Simulation summary

formula, space group, case, functional, remark, result, experiment
BiIn2Se, R-3m, -, GGA-PBEsol, -, Debye temperature from elastic constants 161.5 K, -
NbSe2, P42/mnm, 2.5 GPa, OFR2, -, volume per atom 22.4 Å^3/atom, NbSe2 (P-6m2) at ambient pressure: volume 22.24 Å³/atom (diffraction)
Cs2I2KNaO, Immm, -, LDA, -, volume per atom 34.5 Å^3/atom, -
Al4N3P, P3m1, 12 GPa, GGA-PBEsol, -, "near-Fermi-level density of states (DOS, window half-width ≈ 0.2 eV) 0.117 states/eV per atom", -
CSiVZr, P-3m1, -, rSCAN, -, "near-Fermi-level density of states (DOS, window half-width ≈ 0.2 eV) 0.407 states/eV per atom", -
AgAuMg2Sr, Fmm2, -, MACE-MPA-0 (machine-learned potential), -, highest zone-center phonon frequency of the computed cell 243.5 cm^-1, -
CoRuScZr, P4mm, -, PET-OMat-S (machine-learned potential), -, volume per atom 16.5 Å^3/atom, -
InGa4P4Sb, R3m, +4.5% shear strain between [11-20] and [1-100], PET-MAD-S 1.6 (machine-learned potential), without LO-TO splitting, highest phonon wavenumber at q = 0 (without LO–TO splitting) 381 cm^-1, -